When chalcopyrite BeSiAs2 is calculated with r2SCAN meta-GGA, the volume is 18.9 Å³ per atom.
When RbYGeO4 (No. 62) is calculated with r2SCAN+rVV10, the volume is 18.0 Å³ per atom.
When KNi8Be4P3 (No. 123) is calculated with r2SCAN meta-GGA, the volume is 12.2 Å³ per atom.
When gamma''-NbNi3 is calculated with r2SCAN meta-GGA, the volume is 12.1 Å³ per atom. When NbNi3 (I4/mmm) is measured, the volume is 12.14 Å³/atom (diffraction).